Simulation summary

Q: What does rigid-ion Morse (force field) give for thortveitite-type Sc2Ge2O7 (under biaxial strain of +1.5% in the (100) plane, other dimensions fixed) (remark: without LO-TO splitting)?
A: The highest Γ-point phonon frequency is 1027 cm⁻¹.

Task: estimate the DFT (PBEsol) result for monoclinic Ba2BiTaO6 (under uniaxial strain of +2% in the [001] direction, other dimensions fixed) (remark: without LO-TO splitting).
Answer: highest Γ-point phonon frequency 740 cm⁻¹

Task: estimate the PET-OMat-S (machine-learned potential) result for CsRbCd2P2 (P-3m1) (remark: without LO-TO splitting).
Answer: highest Γ-point phonon frequency 249 cm⁻¹

Q: What does PET-OMat-S (machine-learned potential) give for Al4 Fe1 Mn3 (P4/mmm) (remark: doubtful: it relaxed to a cell whose proportions differ from the given one's by over 8%; without LO-TO splitting)?
A: The highest Γ-point phonon frequency is 343 cm⁻¹.

Task: estimate the DFT (r2SCAN) result for Al2 C2 Nb1 Ti3 (P3m1) (remark: without LO-TO splitting).
Answer: highest Γ-point phonon frequency 654 cm⁻¹

Task: estimate the SevenNet-l3i5 (machine-learned potential) result for Al1 Lu1 (Pm-3m) (under uniaxial strain of +1.6% in the [001] direction, other dimensions fixed) (remark: without LO-TO splitting).
Answer: highest Γ-point phonon frequency 234 cm⁻¹

Experimentally, unstrained TaNO (P21/c) has a highest zone-centre phonon of 835 cm⁻¹ (powder, Raman at ambient conditions).
Task: estimate the DFT (PBEsol) result for gamma-TaNO (-1.6% (001) biaxial strain) (remark: without LO-TO splitting).
Answer: highest Γ-point phonon frequency 986 cm⁻¹

Task: estimate the DFT (PBEsol) result for Bi1 Cu1 S2 (Pnma) (at 1.5 GPa) (remark: without LO-TO splitting).
Answer: highest Γ-point phonon frequency 337 cm⁻¹

Q: What does DFT (r2SCAN) give for Hg3 Pb1 Se3 Te1 (Cm) (keeping the CdHg3TeSe3 lattice) (remark: without LO-TO splitting)?
A: The highest Γ-point phonon frequency is 182 cm⁻¹.

Task: estimate the r2SCAN+D3(BJ)-ATM result for Al1 As1 Ca1 O1 (P6_3mc) (remark: without LO-TO splitting).
Answer: highest Γ-point phonon frequency 802 cm⁻¹

Task: estimate the DFT (PBEsol) result for Al2 Ga1 Pt1 (Cmcm) (remark: without LO-TO splitting).
Answer: highest Γ-point phonon frequency 373 cm⁻¹

In experiments on Pb3O4 (minium, P42/mbc), the highest zone-centre phonon is 548 cm⁻¹ (powder, 295 K, micro-Raman).
Q: What does r2SCAN+rVV10 give for Pb3O4 (P21/c) (remark: without LO-TO splitting)?
A: The highest Γ-point phonon frequency is 617 cm⁻¹.

Q: What does bond-order (force field) give for Cd4 Se1 Te3 (Pm) (-1% (001) biaxial strain) (remark: without LO-TO splitting)?
A: The highest Γ-point phonon frequency is 212 cm⁻¹.

Task: estimate the DFT (PBEsol) result for Y2ZnIn (P4/mmm) (+2.4% uniaxial strain along [001]) (remark: without LO-TO splitting).
Answer: highest Γ-point phonon frequency 148 cm⁻¹

Task: estimate the DFT (r2SCAN) result for Al1 Au2 In1 S2 Se2 (C2) (remark: without LO-TO splitting).
Answer: highest Γ-point phonon frequency 463 cm⁻¹

Q: What does DFT (PBEsol) give for C1 Ge1 Pb2 (R3m) (remark: without LO-TO splitting)?
A: The highest Γ-point phonon frequency is 474 cm⁻¹.

Task: estimate the DFT (LDA) result for Ge1 Si3 Sn2 (I-4m2) (remark: without LO-TO splitting).
Answer: highest Γ-point phonon frequency 377 cm⁻¹

Task: estimate the DFT (PBEsol) result for Ca2 La1 Ni1 (P4mm) (remark: without LO-TO splitting).
Answer: highest Γ-point phonon frequency 173 cm⁻¹

Q: What does PET-OMAD-S (machine-learned potential) give for Pb4HgSTe4 (R3m) (remark: without LO-TO splitting)?
A: The highest Γ-point phonon frequency is 180 cm⁻¹.

Q: What does DFT (PBEsol) give for C1 Ge4 Sn1 (I-4m2) (remark: without LO-TO splitting)?
A: The highest Γ-point phonon frequency is 464 cm⁻¹.

Task: estimate the PET-OMAD-S+D3(BJ) (machine-learned potential) result for Al4 As4 B1 Sb1 (I-4m2) (remark: without LO-TO splitting).
Answer: highest Γ-point phonon frequency 561 cm⁻¹

Q: What does DFT (PBEsol) give for Al2CO (P-4m2) (+1% biaxial strain in the (001) plane) (remark: without LO-TO splitting)?
A: The highest Γ-point phonon frequency is 794 cm⁻¹.

When unstrained In1 Sb1 (F-43m) is measured, the highest zone-centre phonon is 184.8 cm⁻¹.
Q: What does DFT (LDA) give for In1 Sb1 (uniaxial [110] strain of +2.4%) (remark: without LO-TO splitting)?
A: The highest Γ-point phonon frequency is 178 cm⁻¹.

Task: estimate the DFT (r2SCAN) result for SrCaSn2O6 (Pmc21) (on the lattice of SrCaPb2O6) (remark: without LO-TO splitting).
Answer: highest Γ-point phonon frequency 628 cm⁻¹

Task: estimate the DFT (r2SCAN) result for Co1 Ru1 Ta1 (P6_3/mmc) (at 6 GPa) (remark: without LO-TO splitting).
Answer: highest Γ-point phonon frequency 282 cm⁻¹

Q: What does DFT (PBEsol) give for C1 Ge3 Pb4 (P-4m2) (under biaxial strain of +3% in the (001) plane, other dimensions fixed) (remark: without LO-TO splitting)?
A: The highest Γ-point phonon frequency is 340 cm⁻¹.

Q: What does DFT (PBEsol) give for As1 Au1 Sr2 (R-3m) (remark: without LO-TO splitting)?
A: The highest Γ-point phonon frequency is 150 cm⁻¹.

Q: What does MACE-MPA-0 (machine-learned potential) give for ZrCo2P2 (P-3m1) (remark: without LO-TO splitting)?
A: The highest Γ-point phonon frequency is 374 cm⁻¹.

Q: What does DFT (r2SCAN) give for Ti4MoWAl6 (C2/m) (-0.8% uniaxial strain along [010]) (remark: without LO-TO splitting)?
A: The highest Γ-point phonon frequency is 363 cm⁻¹.

Task: estimate the hybrid DFT (HSE06) result for Ag3 Au1 Se1 Te1 (R3) (-0.8% (0001) biaxial strain) (remark: without LO-TO splitting).
Answer: highest Γ-point phonon frequency 199 cm⁻¹

Q: What does r2SCAN+D3(BJ) give for As1 I1 Zn1 (Cmcm) (remark: without LO-TO splitting)?
A: The highest Γ-point phonon frequency is 273 cm⁻¹.

Q: What does DFT (r2SCAN) give for Mg7Se6Te (R3m) (remark: without LO-TO splitting)?
A: The highest Γ-point phonon frequency is 336 cm⁻¹.